DFT results

Within HSE06 hybrid DFT, Ga2S2Te (I41md, tetragonal) (remark: doubtful: the cell may not be fully relaxed) is found to have an average volume per atom of 26 Å^3/atom.
In5Pd2Ba (Immm, orthorhombic) was studied in PET-OMat-S (machine-learned potential), where its average volume per atom equals 25 Å^3/atom.
Ni2Co3IrRu2 (Pmmm, orthorhombic) ((001) in-plane biaxial strain of +0.75%) was studied in PET-OMat-S (machine-learned potential), where its average volume per atom equals 12 Å^3/atom.
Within GGA-PBEsol, AgScSe2 (P-3m1, trigonal) ((10-10) in-plane biaxial strain of +1.5%) is found to have an average volume per atom of 21 Å^3/atom.
Within HSE06 hybrid DFT, lead borophosphate (P3121, trigonal) (6 GPa) is found to have an average volume per atom of 11 Å^3/atom. Experiment gives PbBPO5 (P3121) at ambient pressure a volume of 11.55 Å³/atom (diffraction).
Within vdW-DF3-opt1, NbAlF3 (Pm-3m) is found to have an average volume per atom of 15 Å^3/atom.
ordered HgS0.25Te0.75 (P-43m, cubic) ((001) in-plane biaxial strain of -0.75%) was studied in GGA-PBEsol, where its average volume per atom equals 32 Å^3/atom.
Within GGA-PBEsol, AlB2-type chromium diboride is found to have an average volume per atom of 7 Å^3/atom. Measurements on CrB2 (P6/mmm) find a volume of 7.82 Å³/atom (diffraction).